First-principles data

| Formula | Symmetry | Case | experimental value | Method | Calculated band gap [eV] |
|---|---|---|---|---|---|
| BaSe | P6_3/mmc, #194 | - | BaSe (NaCl type, Fm-3m): band gap = 3.42 eV (single crystal, 2 K, indirect, X conduction band to Gamma valence band) | r2SCANh | 2.6 |
| LiAgCrO4 | I-4, #82 | - | - | HSE06 hybrid DFT | 3.2 |
| Rb3KZn2Pb2 | Pm | - | - | HSEsol | 0.6 |
| Ag2Sb2SeS5 | Cm | at 1.5 GPa | - | DFT-LDA | 0.0 |
| ordered WS0.5Se1.5 | P3m1, #156 | - | - | HSE06+D3(BJ) | 1.4 |
| NaGaTe2 | P-4m2, #115 | -1% isotropic strain within the (001) plane | - | PBE0 | 1.8 |
| D019 V3Sn | P63/mmc | -0.5% biaxial strain in the (0001) plane | unstrained V3Sn (Pm-3n): band gap = 0 eV (a metal, no gap) | DFT (PBEsol) | 0.0 |
| BeMnS2 | I-42d, #122 | at 4.5 GPa | - | WC | 1.5 |
| C6FI2N3O6 | C2, #5 | at 1 GPa | - | HISS | 3.3 |
| MgTiCl6 | R-3 | - | - | HSE06 hybrid DFT | 3.2 |
| ZnSiO3 | Pmma, #51 | - | - | HSE06 hybrid DFT | 4.6 |
| Fe5Pt4Ni | Pmmm | - | - | HSEsol | 0.0 |
| C14H14Br2N2OZn | P-1, #2 | - | - | rMS-RPBEl | 2.2 |
| Ir3PtAl4 | P2/m | - | - | LDA (VWN) | 0.0 |
| Ta2OsIr2NiZn2 | C222, #21 | at 5 GPa | - | r2SCAN meta-GGA | 0.0 |
| Fe | Fm-3m | +1.5% uniaxial strain along [111] | unstrained Fe (phase not stated): band gap = 0 eV (a metal, no gap) | DFT (PBEsol) | 0.0 |